{"formula": "PbTe2Zn", "case": "2D sheet, +1% biaxial strain in its plane", "xc": "GLLB-SC", "calculated smallest direct gap [eV]": 1.813}
{"formula": "Ge3Si5", "sg": "Cm, monoclinic", "case": "+1% uniaxial strain along [100]", "xc": "PBEsol", "calculated smallest direct gap [eV]": 0.741}
{"formula": "CGe2Si3", "sg": "Imm2, orthorhombic", "case": "+4.5% biaxial strain in the (001) plane, other dimensions held", "xc": "GFN1-xTB (tight binding)", "calculated smallest direct gap [eV]": 0.196}
{"formula": "Li3PS4", "sg": "I-42m", "case": "+1.5% biaxial strain in the (110) plane, other dimensions held", "xc": "HSE06@PBE", "calculated smallest direct gap [eV]": 3.866}
{"formula": "AlGa2InO6", "sg": "Cm, monoclinic", "case": "+1.5% biaxial strain in the (010) plane", "xc": "HSE06@PBE", "calculated smallest direct gap [eV]": 3.481}
{"formula": "C", "sg": "Fd-3m", "case": "+1% biaxial strain in the (001) plane, other dimensions held", "xc": "GW (G₀W₀@PBE)", "calculated smallest direct gap [eV]": 7.138, "experiment": "unstrained C (diamond, Fd-3m): smallest direct gap 7.4 eV (298 K)"}
{"formula": "Mg3O8Zn5", "sg": "Pm, monoclinic", "xc": "HSE06@PBE", "calculated smallest direct gap [eV]": 3.261}
{"formula": "magnesium germanium nitride", "sg": "R3m, rhombohedral", "xc": "PBE0@PBE", "calculated smallest direct gap [eV]": 2.143, "experiment": "MgGeN2 (Pna21): band gap 4.28 eV (film, optical transmittance)"}
{"formula": "GaN3Sc2", "sg": "P-3m1, trigonal", "xc": "HSE06", "calculated smallest direct gap [eV]": 3.229}
{"formula": "CdZnSSe", "sg": "P3m1", "case": "-2.4% uniaxial strain along [0001], other dimensions held", "xc": "HSE06@PBE", "calculated smallest direct gap [eV]": 1.678, "experiment": "Cd0.5Zn0.5S0.5Se0.5 (wurtzite, P63mc): band gap 2.45 eV (film, 300 K, optical transmission)"}
{"formula": "beta-yttrium disilicate", "sg": "C2/m, monoclinic", "xc": "B3LYP", "calculated smallest direct gap [eV]": 6.862}
{"formula": "Pb3Si3N8", "sg": "R3", "xc": "PBE+D3(BJ)", "calculated smallest direct gap [eV]": 0.406}
{"formula": "GeHfO3", "sg": "Amm2, orthorhombic", "xc": "PBE", "calculated smallest direct gap [eV]": 3.050}
{"formula": "wurtzite boron arsenide", "sg": "P63mc, hexagonal", "case": "+2.4% biaxial strain in the (0001) plane, other dimensions held", "xc": "GFN1-xTB (tight binding)", "calculated smallest direct gap [eV]": 2.423, "experiment": "unstrained BAs (F-43m): smallest direct gap 4.12 eV (298 K, ellipsometry)"}
{"formula": "AgAsO2", "sg": "C2, monoclinic", "case": "+1.5% uniaxial strain along [001]", "xc": "PW91", "calculated smallest direct gap [eV]": 2.296}
{"formula": "KLaO6TiZr", "sg": "I-4, tetragonal", "case": "+3% biaxial strain in the (001) plane", "xc": "LDA", "calculated smallest direct gap [eV]": 2.333}
{"formula": "MoWTe4", "case": "sheet", "xc": "r²SCAN+rVV10", "calculated smallest direct gap [eV]": 1.288}
{"formula": "MgCdZn2Si2O8", "sg": "C2", "case": "-1.5% biaxial strain in the (010) plane, other dimensions held", "xc": "PBE0@PBE", "calculated smallest direct gap [eV]": 5.340}
{"formula": "Rh2O3(II)-type indium oxide", "xc": "PBEsol", "calculated smallest direct gap [eV]": 0.656, "experiment": "In2O3 (cubic, Ia-3): band gap 2.8 eV"}
{"formula": "GaN6Sc3Y2", "sg": "Cm, monoclinic", "case": "on the lattice of Y2Sc3InN6", "xc": "rev-vdW-DF2", "calculated smallest direct gap [eV]": 0.865}
{"formula": "half-Heusler FeSbTa", "case": "+0.5% biaxial strain in the (001) plane", "xc": "GW (G₀W₀@PBE)", "calculated smallest direct gap [eV]": 1.028}
{"formula": "GaO2Rb", "sg": "Fd-3m, cubic", "case": "+2% biaxial strain in the (001) plane, other dimensions held", "xc": "HSE06@PBE", "calculated smallest direct gap [eV]": 4.006}
{"formula": "rutile SnO2", "sg": "P42/mnm", "xc": "HSE06@PBE", "calculated smallest direct gap [eV]": 2.790, "experiment": "band gap 3.6 eV (n-type)"}
{"formula": "HfO8Si2Zr", "sg": "I-4, tetragonal", "xc": "HSE06@PBE", "calculated smallest direct gap [eV]": 6.596}
{"formula": "GeN2OSi", "sg": "Cm, monoclinic", "case": "-0.75% biaxial strain in the (001) plane", "xc": "PBE", "calculated smallest direct gap [eV]": 3.500}
{"formula": "GaAl3N2P2", "sg": "Pm", "xc": "PBE", "calculated smallest direct gap [eV]": 0.759}
{"formula": "AsFe2IZr2", "sg": "R3m, rhombohedral", "case": "at 2.5 GPa", "xc": "GW (G₀W₀@PBE)", "calculated smallest direct gap [eV]": 0.386}
{"formula": "Ge2HfO8Zr", "sg": "I-4, tetragonal", "case": "-4.5% uniaxial strain along [001]", "xc": "PBEsol", "calculated smallest direct gap [eV]": 3.945}
{"formula": "ScAlO3", "sg": "C2/m", "xc": "HSE06", "calculated smallest direct gap [eV]": 6.436}
{"formula": "sodium bismuth sulfide", "sg": "I41/amd, tetragonal", "xc": "PBE", "calculated smallest direct gap [eV]": 0.973, "experiment": "NaBiS2 (alloy, Fm-3m): band gap 1.4 eV (nanostructure, optical absorption)"}
{"formula": "Janus SnSSe", "sg": "P3m1", "case": "+1.6% biaxial strain in the (0001) plane", "xc": "GW (G₀W₀@PBE)", "calculated smallest direct gap [eV]": 1.343}
{"formula": "Ga5AlN6", "sg": "R3", "case": "+1% uniaxial strain along [0001]", "xc": "HSE06@PBE", "calculated smallest direct gap [eV]": 3.466}